Calculated properties

## CCl₃F₃Sn (space group C2/m)
r2SCAN+D3(BJ) results
volume: 24 Å³ per atom

## Cu₂SnS₂Se (space group Cmc2₁)
LDA results
volume: 20 Å³ per atom

## Sb4SSe5 (space group C2/m)
r2SCAN results
volume: 29 Å³ per atom

## Al₈C₂S₇O (space group Cm), -0.75% isotropic strain within the (010) plane
MS-PBEl results
volume: 19 Å³ per atom

## TiCo5Ge4 (space group P4/mmm)
PBEsol results
volume: 12 Å³ per atom

## HgSb₂ (space group P3̄m1)
PET-OMat-S (machine-learned potential) results
volume: 32 Å³ per atom

## Cu3AgO4 (space group Pmmm)
MACE-MPA-0 (machine-learned potential) results
volume: 12 Å³ per atom

## Ce2MnIr2 (space group C2/m)
PBEsol results
volume: 20 Å³ per atom

## CoPtNi₂Si₄ (space group I4mm)
MACE-MPA-0 (machine-learned potential) results
volume: 12 Å³ per atom

## Ag3Ga2InSeS5 (space group P1)
r2SCAN results
volume: 23 Å³ per atom

## FePd3B4 (space group Pmm2), spins parallel
LDA results
volume: 9 Å³ per atom

## C6H10Cl4N4Pt (space group P-1), at 1.5 GPa
PET-OMat-S+D3(BJ) (machine-learned potential) results
volume: 11 Å³ per atom
experiment: C6H10Cl4N4Pt (P-1) at ambient pressure: volume 12.15 Å³/atom (293 K, diffraction)

## Ba₂CoOsO₆ (space group P4/mmm), ordered, space group P4/mmm, 33% unlike pairs
PET-OMat-S (machine-learned potential) results
volume: 14 Å³ per atom

## Hg₂ZnTe₃ (space group I4/mmm)
r2SCAN+D3(BJ) results
volume: 26 Å³ per atom

## InGa₄AlSb₆ (space group Pmm2)
PBEsol results
volume: 30 Å³ per atom

## Ru₃Si (space group Fm3̄m)
PBEsol results
volume: 13 Å³ per atom